{"compound": "Sc7GeS5", "space_group": "Cmcm", "method": "r²SCAN, harmonic", "lowest optical phonon at Γ (negative if imaginary) by r2SCAN [cm⁻¹]": 46, "highest phonon at Γ without the LO shift by r2SCAN [cm⁻¹]": 383, "lowest phonon among the waves that double the cell (negative if imaginary) by r2SCAN [cm⁻¹]": 27, "most imaginary phonon (negative, or 0 if there is none) by r2SCAN [cm⁻¹]": 0, "top of the phonon spectrum by r2SCAN [cm⁻¹]": 383, "mean phonon frequency by r2SCAN [cm⁻¹]": 219}
{"compound": "SrCa2Ti2O7", "space_group": "No. 139", "method": "r²SCAN, harmonic", "lowest optical phonon at Γ (negative if imaginary) by r2SCAN [cm⁻¹]": 50, "highest phonon at Γ without the LO shift by r2SCAN [cm⁻¹]": 710, "lowest phonon among the waves that double the cell (negative if imaginary) by r2SCAN [cm⁻¹]": -130, "most imaginary phonon (negative, or 0 if there is none) by r2SCAN [cm⁻¹]": -130, "top of the phonon spectrum by r2SCAN [cm⁻¹]": 854}
{"compound": "Ag2HgGeSe3S", "space_group": "No. 1", "method": "r²SCAN+rVV10, harmonic", "lowest optical phonon at Γ (negative if imaginary) by r2SCAN [cm⁻¹]": 28, "highest phonon at Γ without the LO shift by r2SCAN [cm⁻¹]": 359, "lowest phonon among the waves that double the cell (negative if imaginary) by r2SCAN [cm⁻¹]": 23, "most imaginary phonon (negative, or 0 if there is none) by r2SCAN [cm⁻¹]": 0, "top of the phonon spectrum by r2SCAN [cm⁻¹]": 375, "mean phonon frequency by r2SCAN [cm⁻¹]": 136}
{"compound": "LiPtBi", "space_group": "No. 216", "method": "r²SCAN, harmonic", "lowest optical phonon at Γ (negative if imaginary) by r2SCAN [cm⁻¹]": 128, "highest phonon at Γ without the LO shift by r2SCAN [cm⁻¹]": 290, "lowest phonon among the waves that double the cell (negative if imaginary) by r2SCAN [cm⁻¹]": 36, "most imaginary phonon (negative, or 0 if there is none) by r2SCAN [cm⁻¹]": 0, "top of the phonon spectrum by r2SCAN [cm⁻¹]": 299, "mean phonon frequency by r2SCAN [cm⁻¹]": 153}
{"compound": "DyThNi4", "space_group": "Pmmm", "method": "r²SCAN, harmonic", "lowest optical phonon at Γ (negative if imaginary) by r2SCAN [cm⁻¹]": 64, "highest phonon at Γ without the LO shift by r2SCAN [cm⁻¹]": 261, "lowest phonon among the waves that double the cell (negative if imaginary) by r2SCAN [cm⁻¹]": 20, "most imaginary phonon (negative, or 0 if there is none) by r2SCAN [cm⁻¹]": 0, "top of the phonon spectrum by r2SCAN [cm⁻¹]": 274, "mean phonon frequency by r2SCAN [cm⁻¹]": 129}
{"compound": "BaHg", "space_group": "No. 221", "method": "r²SCAN, harmonic", "lowest optical phonon at Γ (negative if imaginary) by r2SCAN [cm⁻¹]": 70, "highest phonon at Γ without the LO shift by r2SCAN [cm⁻¹]": 70, "lowest phonon among the waves that double the cell (negative if imaginary) by r2SCAN [cm⁻¹]": 28, "most imaginary phonon (negative, or 0 if there is none) by r2SCAN [cm⁻¹]": 0, "top of the phonon spectrum by r2SCAN [cm⁻¹]": 84, "mean phonon frequency by r2SCAN [cm⁻¹]": 54}
{"compound": "MgSnO3", "space_group": "R3c", "method": "r²SCAN, harmonic", "lowest optical phonon at Γ (negative if imaginary) by r2SCAN [cm⁻¹]": 195, "highest phonon at Γ without the LO shift by r2SCAN [cm⁻¹]": 699, "lowest phonon among the waves that double the cell (negative if imaginary) by r2SCAN [cm⁻¹]": 119, "most imaginary phonon (negative, or 0 if there is none) by r2SCAN [cm⁻¹]": 0, "top of the phonon spectrum by r2SCAN [cm⁻¹]": 728, "mean phonon frequency by r2SCAN [cm⁻¹]": 386}
{"compound": "K6MgCl8", "space_group": "No. 225", "method": "r²SCAN, harmonic", "lowest optical phonon at Γ (negative if imaginary) by r2SCAN [cm⁻¹]": 60, "highest phonon at Γ without the LO shift by r2SCAN [cm⁻¹]": 242, "lowest phonon among the waves that double the cell (negative if imaginary) by r2SCAN [cm⁻¹]": 37, "most imaginary phonon (negative, or 0 if there is none) by r2SCAN [cm⁻¹]": 0, "top of the phonon spectrum by r2SCAN [cm⁻¹]": 273, "mean phonon frequency by r2SCAN [cm⁻¹]": 133}
{"compound": "Mg2AgCd8", "space_group": "No. 123", "method": "r²SCAN, harmonic", "lowest optical phonon at Γ (negative if imaginary) by r2SCAN [cm⁻¹]": 34, "highest phonon at Γ without the LO shift by r2SCAN [cm⁻¹]": 189, "lowest phonon among the waves that double the cell (negative if imaginary) by r2SCAN [cm⁻¹]": -32, "most imaginary phonon (negative, or 0 if there is none) by r2SCAN [cm⁻¹]": -32, "top of the phonon spectrum by r2SCAN [cm⁻¹]": 201}
{"compound": "MgGa2GeN4", "space_group": "No. 31", "method": "r²SCAN, harmonic", "lowest optical phonon at Γ (negative if imaginary) by r2SCAN [cm⁻¹]": 140, "highest phonon at Γ without the LO shift by r2SCAN [cm⁻¹]": 760, "lowest phonon among the waves that double the cell (negative if imaginary) by r2SCAN [cm⁻¹]": 107, "most imaginary phonon (negative, or 0 if there is none) by r2SCAN [cm⁻¹]": 0, "top of the phonon spectrum by r2SCAN [cm⁻¹]": 799, "mean phonon frequency by r2SCAN [cm⁻¹]": 433}
{"compound": "RbB6 (rubidium hexaboride)", "space_group": "No. 221", "method": "r²SCAN, harmonic", "lowest optical phonon at Γ (negative if imaginary) by r2SCAN [cm⁻¹]": 208, "highest phonon at Γ without the LO shift by r2SCAN [cm⁻¹]": 1152, "lowest phonon among the waves that double the cell (negative if imaginary) by r2SCAN [cm⁻¹]": 136, "most imaginary phonon (negative, or 0 if there is none) by r2SCAN [cm⁻¹]": 0, "top of the phonon spectrum by r2SCAN [cm⁻¹]": 1152, "mean phonon frequency by r2SCAN [cm⁻¹]": 541}
{"compound": "2H-silver aluminium oxide", "method": "r²SCAN, harmonic", "lowest optical phonon at Γ (negative if imaginary) by r2SCAN [cm⁻¹]": 48, "highest phonon at Γ without the LO shift by r2SCAN [cm⁻¹]": 807, "lowest phonon among the waves that double the cell (negative if imaginary) by r2SCAN [cm⁻¹]": 24, "most imaginary phonon (negative, or 0 if there is none) by r2SCAN [cm⁻¹]": 0, "top of the phonon spectrum by r2SCAN [cm⁻¹]": 820, "mean phonon frequency by r2SCAN [cm⁻¹]": 391, "experiment": "AgAlO2 (3-layer polytype, R-3m): highest zone-centre phonon 711 cm⁻¹ (powder, Raman)"}
{"compound": "Fe3Ni13", "space_group": "No. 123", "method": "r²SCAN, harmonic", "lowest optical phonon at Γ (negative if imaginary) by r2SCAN [cm⁻¹]": 91, "highest phonon at Γ without the LO shift by r2SCAN [cm⁻¹]": 297, "lowest phonon among the waves that double the cell (negative if imaginary) by r2SCAN [cm⁻¹]": 47, "most imaginary phonon (negative, or 0 if there is none) by r2SCAN [cm⁻¹]": 0, "top of the phonon spectrum by r2SCAN [cm⁻¹]": 307, "mean phonon frequency by r2SCAN [cm⁻¹]": 211}